DFT results

Within r²SCAN, HfO2: polar orthorhombic HfO2 with 5 H added, in charge state +1, structure 3bba65 is found to have a total energy change from the initial state of -0.69 eV.
Within rev-vdW-DF2, TiMoS (P4/nmm) is found to have a total magnetic moment per atom of 0.00 μ_B/atom.
Within optB86b-vdW, InSnF₃ (Pnma) is found to have a calculated minimum direct energy gap of 1.42 eV.
Within r²SCAN, SrPd₆Sn (P4/mmm) is found to have a volume per atom of 17.3 Å3/atom.
Sc3Si5 on Si, 1/3 P in plane 1, doped to 3 × 10²⁰ cm⁻³ was studied in GGA-PBEsol, where its work of separation W_sep equals 2.55 J/m2.
CaYOF3 (P4/nmm) was studied in r²SCAN+rVV10, where its energy gain upon hole self-trapping equals 0.87 eV, its self-trapped hole level depth equals 2.33 eV and its self-trapped hole (STH) migration energy equals 0.02 eV.
Pb₂(BO₃)Br (P321) was studied in r²SCAN+rVV10, where its mass density equals 6.46 g/cc, its formation energy with respect to competing phases equals -4 meV per atom and its cohesive energy equals 5.01 eV atom⁻¹.
YAuSb (F4̄3m) was studied in r²SCAN+rVV10, where its mass density equals 8.84 g/cc, its formation energy with respect to competing phases equals 205 meV per atom, its cohesive energy equals 4.45 eV atom⁻¹ and its DOS(EF) equals 0.67 per eV per atom.
Within r²SCAN, Cs₂Ge₂O₃ (I2₁3) is found to have a mass density of 4.77 g/cc, a formation energy with respect to competing phases of 62 meV per atom and a cohesive energy of 4.08 eV atom⁻¹.
Li₄MoO₅ (C2/c) was studied in GGA-PBEsol, where its mass density equals 3.35 g/cc.
MgCu₃(001) surface (Pmmn) was studied in RPBE, where its E_ads(C) from RPBE equals 3.29 eV, its adsorption energy of CO calculated with the RPBE functional equals -0.54 eV and its relative adsorption energy Ead(C) − Ead(CO) at the RPBE level equals 3.84 eV.
Chevrel-phase TlMo₆S₈ was studied in r²SCAN, where its total magnetic moment per atom equals 0.00 μ_B/atom.
Ba₂CuO₂Br(101̄4) surface (R3̄m) was studied in r²SCAN+rVV10, where its surface formation energy equals 0.49 J/m2.
As measured, KAuTe (P63/mmc) has a volume of 30.36 Å³/atom (diffraction). KAuTe (P6₃/mmc) was studied in r²SCAN+rVV10, where its volume per atom equals 30.3 Å3/atom.
InCrO₄Cl (P4/n) was studied in HSE, where its calculated minimum direct energy gap equals 3.80 eV.
Within drift-diffusion with capture rates from HSE06-corrected PBE levels and PBE couplings, the Se–Ga defect in Si (thickness 8 µm, doping 2e14 cm⁻³) is found to have a log10 of the dark current density of -19.4 A/cm².